DFT results

CaWO4 (calcium tungsten oxide) in I4_1/amd by DFT (PBE) -> formation energy -2.63 eV/atom [experiment: CaWO4 (I41/a): formation enthalpy -2.837 eV/atom (298 K)]
fcc copper by DFT (PBE) -> density of states within about 0.2 eV of the Fermi level 0.298 states/eV per atom, mean Fermi velocity 10.91 10⁵ m/s
(010)-oriented Ge4Se3Sn2Te3 surface in Cm, thickness t = 18.8 Å by DFT (PBEsol) -> mean distance to the nearest neighbour 2.705 Å, distance between the film's outermost nuclei 16.72 Å, shortest distance between two atoms 2.504 Å
(100)-oriented alpha-PbO2-type germanium oxide surface, thickness t = 6.5 Å by DFT (PBEsol) -> electron affinity 6.48 eV
(11-20)-oriented AgInSTe surface in R3m, thickness t = 5.9 Å by DFT (PBE) -> work function 4.71 eV
Si2C (disilicon carbide) in C222_1, (010) face, thickness t = 3.7 Å by BLYP (remark: doubtful) -> work function 4.24 eV
Ti2NbN3 in I4/mmm, (001) surface, 12.8 Å film by DFT (PBEsol) -> mean distance to the nearest neighbour 2.075 Å, distance between the film's outermost nuclei 10.84 Å, shortest distance between two atoms 2.003 Å
GeSb2SeTe3, neutral Se-on-Sb antisite (site 1 of 2) in a sheet, 28-atom cell, from the pure elements by DFT-LDA (remark: doubtful: it includes the strain energy of another functional's geometry) -> formation energy 0.99 eV
ZrPtS4 in P3m1, Nb substituting for Zr, 1 in 4 by PBE+D3(BJ) -> substitution energy 1.78 eV
Ge2MoSi4W2 in Cm, Si_{W} (q = 0) defect (next to 10 Si), 27-atom cell, chemical potentials of the pure elements by PET-OMAD-S (machine-learned potential) -> formation energy 4.07 eV
Rb3NbO8 in I-42m, neutral O vacancy (5-fold site), 24-atom cell by DFT (PBEsol) -> theoretical widest gap near the Fermi level 2.698 eV, theoretical gap between filled and empty levels 2.698 eV
(110)-oriented AgSn2 surface in I4/mmm, thickness t = 6.8 Å by DFT (PBEsol) -> mean distance to the nearest neighbour 2.894 Å, distance between the film's outermost nuclei 4.821 Å, shortest distance between two atoms 2.889 Å
zircon-type terbium orthovanadate by DFT (PBE) -> magnetic moment 1.00 μB/atom
Li2TaNbO6 in R-3 by DFT (PBE) -> volume 10.9 Å³/atom
MoSSe in Cm by rev-vdW-DF2 -> electron effective mass 0.62 m_e
(100)-oriented AsFeSb surface in Pmn2_1, thickness t = 7.5 Å by DFT (PBE) (remark: doubtful) -> surface energy 1.12 J/m2
Ni2ZnCu in Fm-3m by DFT-LDA -> formation energy -0.14 eV/atom
GeO4Si in C222_1 by PBE+D3 (remark: doubtful: it includes the strain energy of another functional's geometry) -> formation energy -2.14 eV/atom
As2Ga2InP in P3m1 by SCAN -> theoretical widest gap near the Fermi level 0.289 eV, theoretical gap between filled and empty levels 0.289 eV
(11-20)-oriented AsIn2Sb surface in P3m1, thickness t = 8.9 Å by HSE06 hybrid DFT -> theoretical band gap 1.60 eV [experiment: InAs0.50Sb0.50 (alloy, zinc blende, F-43m): band gap 0.11 eV (film, 5 K, magneto-infrared transmission)]
L10 MnGa in P4/mmm, (110) surface, 3.8 Å film by DFT (PBE) -> density of states within about 0.2 eV of the Fermi level 1.043 states/eV per atom, spin polarisation near the Fermi level -61.76 %, largest spin moment on one atom 3.365 μB
Co3O4 in Fd-3m, neutral Co vacancy (4-fold site), 28-atom cell, Co-rich by DFT (PBE) -> formation energy 1.64 eV
YNbO4 in P2/c, (001) surface, 10.6 Å film by DFT (PBE) -> electron affinity 3.69 eV
(10-10)-oriented wurtzite zinc(II) sulfide surface in P6_3mc, thickness t = 13.1 Å by r2SCAN meta-GGA -> theoretical smallest direct gap 2.838 eV [experiment: bulk ZnS (2H, P63mc): band gap 3.91 eV (2 K, gap at Gamma)]